Simulation summary

Calculations on Co2Sn3 [#116] (+1% biaxial strain in the (001) plane) with DFT-PBEsol yield a cell parameter a of 6.089 Å, a unit-cell parameter c of 9.543 Å, a density of 8.898 g/cc, an average distance from each atom to its closest neighbor of 2.533 Å, a shortest Co nearest-neighbour distance of 2.526 Å and a distance from cobalt to the furthest atom in its first coordination sphere of 2.712 Å. Calculations on ordered SnSe0.25S0.75 [#6] (-3.6% biaxial strain in the (010) plane) with DFT-HSE06 yield a cell parameter a of 5.840 Å, a lattice constant b of 4.133 Å, a unit-cell parameter c of 8.441 Å, a density of 5.571 g/cc, an average distance from each atom to its closest neighbor of 2.626 Å and a shortest Se nearest-neighbour distance of 2.735 Å. Calculations on Ta5Al [C2/m] (at 3 GPa) with DFT-r2SCAN yield a cell parameter a of 10.29 Å, a lattice constant b of 3.466 Å, a unit-cell parameter c of 6.152 Å, a density of 14.75 g/cc, an average distance from each atom to its closest neighbor of 2.825 Å and a shortest Al nearest-neighbour distance of 2.821 Å. With DFT-r2SCAN, we obtain for Ag5PdAl [#1] (at 16 GPa) a cell parameter a of 4.708 Å, a lattice constant b of 4.819 Å, a unit-cell parameter c of 4.828 Å, a density of 10.70 g/cc, an average distance from each atom to its closest neighbor of 2.689 Å and a shortest Pd nearest-neighbour distance of 2.648 Å. With DFT-r2SCAN, we obtain for VNb2ZrSi4 [#47] (at 12 GPa) a cell parameter a of 3.516 Å, a lattice constant b of 4.445 Å, a unit-cell parameter c of 7.462 Å, a density of 6.270 g/cc, an average distance from each atom to its closest neighbor of 2.550 Å and a mean Zr-site bond distance (CN = 12) of 2.762 Å. With DFT-r2SCAN, we obtain for Li2CaGe [Fm-3m] a cell parameter a of 6.589 Å, a density of 2.939 g/cc and an average distance from each atom to its closest neighbor of 2.853 Å. With DFT-r2SCAN, we obtain for La4NiPt3Sn2 [Cm] (-1% biaxial strain in the (010) plane) a cell parameter a of 8.536 Å, a lattice constant b of 7.831 Å, a unit-cell parameter c of 7.634 Å, a density of 9.739 g/cc, an average distance from each atom to its closest neighbor of 2.808 Å and a shortest Sn nearest-neighbour distance of 2.657 Å. With DFT-r2SCAN, we obtain for ordered PbSnSe0.5S1.5 [#65] (-0.5% uniaxial strain along [001]) a cell parameter a of 8.431 Å, a lattice constant b of 11.91 Å, a unit-cell parameter c of 4.181 Å, a density of 6.539 g/cc, an average distance from each atom to its closest neighbor of 2.952 Å and a shortest Se nearest-neighbour distance of 3.005 Å. With DFT-PBEsol, we obtain for CsRbBi2O5 [P1] a cell parameter a of 5.873 Å, a lattice constant b of 6.659 Å, a unit-cell parameter c of 6.757 Å, a density of 5.828 g/cc and an average distance from each atom to its closest neighbor of 2.266 Å. With DFT-HSE06, we obtain for SnPtS4 [#115] (+2% uniaxial strain along [001]) a cell parameter a of 7.178 Å, a unit-cell parameter c of 10.29 Å, a density of 5.537 g/cc, an average distance from each atom to its closest neighbor of 2.437 Å, a shortest Pt nearest-neighbour distance of 2.376 Å and a distance from platinum to the furthest atom in its first coordination sphere of 2.388 Å. Calculations on Nb3MoAs6 [#8] (at 12 GPa) with DFT-r2SCAN yield a cell parameter a of 13.19 Å, a lattice constant b of 3.225 Å, a unit-cell parameter c of 9.656 Å, a density of 8.020 g/cc, an average distance from each atom to its closest neighbor of 2.510 Å and a shortest Nb nearest-neighbour distance of 2.514 Å. Calculations on VMo2NbO8 [#10] with DFT-r2SCAN yield a cell parameter a of 4.826 Å, a lattice constant b of 2.798 Å, a unit-cell parameter c of 9.647 Å, a density of 5.913 g/cc, an average distance from each atom to its closest neighbor of 1.959 Å and a β (conventional cell) of 90.63 degrees. With r²SCAN+D3(BJ), we obtain for Zr3S2Te2Se2 [#1] (P1 order with 67% unlike pairs) a cell parameter a of 6.599 Å, a lattice constant b of 6.605 Å, a unit-cell parameter c of 7.342 Å, a density of 5.128 g/cc and an average distance from each atom to its closest neighbor of 2.660 Å. With r²SCAN+D3(BJ), we obtain for AsSe [#14] (at 2 GPa) a cell parameter a of 6.532 Å, a lattice constant b of 13.40 Å, a unit-cell parameter c of 9.664 Å, a density of 5.270 g/cc, an average distance from each atom to its closest neighbor of 2.385 Å and a shortest Se nearest-neighbour distance of 2.379 Å. Experiment gives AsSe (monoclinic, P21/c) at ambient pressure a density of 4.811 g/cm³. Experiment gives AsSe (P21/c) a = 6.73 Å (single crystal, single-crystal X-ray diffraction, on the paper's own axes). With DFT-r2SCAN, we obtain for CdPb3S3Se [#160] a cell parameter a of 4.165 Å, a unit-cell parameter c of 40.91 Å, a density of 7.369 g/cc and an average distance from each atom to its closest neighbor of 2.917 Å. Calculations on Be8CoIrAl2 [P-4m2] (at 1.5 GPa) with DFT-HSE06 yield a cell parameter a of 4.234 Å, a unit-cell parameter c of 11.97 Å, a density of 5.838 g/cc, an average distance from each atom to its closest neighbor of 2.217 Å, a shortest Ir nearest-neighbour distance of 2.480 Å and a distance from iridium to the furthest atom in its first coordination sphere of 2.626 Å. Calculations on CoPS3 [#12] with r²SCAN+rVV10 yield a cell parameter a of 5.732 Å, a lattice constant b of 9.922 Å, a unit-cell parameter c of 6.408 Å, a density of 3.551 g/cc and a β (conventional cell) of 107.2 degrees. In experiments on it, a = 5.901 Å (on the paper's own axes). With HSE06+D3, we obtain for Hf4ZrS6Se4 [P3m1] (at 0.5 GPa) a cell parameter a of 3.663 Å, a unit-cell parameter c of 30.24 Å, a density of 6.207 g/cc and an average distance from each atom to its closest neighbor of 2.568 Å. With HSE06+D3, we obtain for CBrN [Pmmn] (+0.8% biaxial strain in the (010) plane) a cell parameter a of 4.175 Å, a lattice constant b of 5.998 Å, a unit-cell parameter c of 5.786 Å, a density of 2.428 g/cc, an average distance from each atom to its closest neighbor of 1.364 Å and a shortest N nearest-neighbour distance of 1.157 Å. As measured, unstrained CBrN (Pmmn) has a density of 2.01 g/cm³ (291 K). Calculations on CoPd2Zn [P4mm] with DFT-PBEsol yield a cell parameter a of 2.733 Å, a unit-cell parameter c of 7.045 Å, a density of 10.64 g/cc, an average distance from each atom to its closest neighbor of 2.552 Å, a shortest Pd nearest-neighbour distance of 2.542 Å and a distance from palladium to the furthest atom in its first coordination sphere of 2.790 Å. Calculations on Cd6S2Se3Te [#8] (+0.8% biaxial strain in the (001) plane) with DFT-HSE06 yield a cell parameter a of 16.14 Å, a lattice constant b of 4.370 Å, a unit-cell parameter c of 10.23 Å, a density of 5.271 g/cc, an average distance from each atom to its closest neighbor of 2.617 Å and a shortest Se nearest-neighbour distance of 2.628 Å. Calculations on MnCo3Al2 [P4/mmm] with DFT-PBEsol yield a cell parameter a of 2.825 Å, a unit-cell parameter c of 8.432 Å, a density of 7.052 g/cc and an average distance from each atom to its closest neighbor of 2.435 Å. With DFT-PBEsol, we obtain for Ge2N2O [#36] (-2% uniaxial strain along [010]) a cell parameter a of 9.386 Å, a lattice constant b of 5.668 Å, a unit-cell parameter c of 5.128 Å, a density of 4.609 g/cc, an average distance from each atom to its closest neighbor of 1.790 Å and a shortest Ge nearest-neighbour distance of 1.766 Å. As measured, Ge2N2O (Cmc21) has a = 9.312, b = 5.755, c = 5.105 Å (diffraction, on the paper's own axes). Calculations on Ga2Al2N3P [#160] (-0.5% biaxial strain in the (0001) plane) with DFT-r2SCAN yield a cell parameter a of 3.265 Å, a unit-cell parameter c of 33.10 Å, a density of 4.342 g/cc, an average distance from each atom to its closest neighbor of 1.976 Å, a shortest N nearest-neighbour distance of 1.891 Å and a distance from nitrogen to the furthest atom in its first coordination sphere of 1.988 Å. With DFT-r2SCAN, we obtain for HfPtGe [#62] a cell parameter a of 6.620 Å, a lattice constant b of 3.961 Å, a unit-cell parameter c of 7.656 Å, a density of 14.76 g/cc, an average distance from each atom to its closest neighbor of 2.585 Å and a smallest separation between any platinum atom and another atom of 2.503 Å. As measured, it has a = 6.603, b = 3.95, c = 7.617 Å (quoted from experiment, on the paper's own axes). With DFT-PBEsol, we obtain for CrFe4Rh [F-43m] (remark: doubtful) a cell parameter a of 6.509 Å, a density of 9.111 g/cc, an average distance from each atom to its closest neighbor of 2.430 Å, a shortest Cr nearest-neighbour distance of 2.699 Å and a distance from chromium to the furthest atom in its first coordination sphere of 2.819 Å. With DFT-r2SCAN, we obtain for Ir2Ga5 [#15] (-3% uniaxial strain along [010]) a cell parameter a of 13.18 Å, a lattice constant b of 4.635 Å, a unit-cell parameter c of 7.538 Å, a density of 10.90 g/cc, an average distance from each atom to its closest neighbor of 2.497 Å and a shortest Ga nearest-neighbour distance of 2.466 Å. Calculations on Mg2Rh3Pt [#166] (at 2.5 GPa) with DFT-r2SCAN yield a cell parameter a of 5.103 Å, a unit-cell parameter c of 12.70 Å, a density of 9.612 g/cc, an average distance from each atom to its closest neighbor of 2.702 Å and a mean Mg-site bond distance (CN = 16) of 3.041 Å. Calculations on Zr3S3Se2Te [#8] (-3% biaxial strain in the (001) plane) with r²SCAN+D3(BJ) yield a cell parameter a of 18.91 Å, a lattice constant b of 3.648 Å, a unit-cell parameter c of 6.349 Å, a density of 4.978 g/cc, an average distance from each atom to its closest neighbor of 2.595 Å and a shortest Se nearest-neighbour distance of 2.642 Å. Calculations on epsilon-InSe with HSE06+D3 yield a cell parameter a of 4.029 Å, a unit-cell parameter c of 17.12 Å, a density of 5.349 g/cc, an average distance from each atom to its closest neighbor of 2.640 Å, a shortest In nearest-neighbour distance of 2.639 Å and a distance from indium to the furthest atom in its first coordination sphere of 2.789 Å. Measurements on InSe (P-6m2) find a = 4.005, c = 16.64 Å (X-ray diffraction). Measurements on InSe (phase not stated) find a density of 5.55 g/cm³. Calculations on V2Co4PtGeSi4 [#107] (at 7.5 GPa) with DFT-r2SCAN yield a cell parameter a of 3.763 Å, a unit-cell parameter c of 19.24 Å, a density of 8.746 g/cc, an average distance from each atom to its closest neighbor of 2.391 Å, a shortest Pt nearest-neighbour distance of 2.647 Å and a distance from platinum to the furthest atom in its first coordination sphere of 2.700 Å. Calculations on Cd3BeS2Te2 [Pm] (-1.5% biaxial strain in the (001) plane) with DFT-HSE06 yield a cell parameter a of 7.185 Å, a lattice constant b of 4.165 Å, a unit-cell parameter c of 7.495 Å, a density of 5.236 g/cc, an average distance from each atom to its closest neighbor of 2.403 Å and a shortest Te nearest-neighbour distance of 2.449 Å.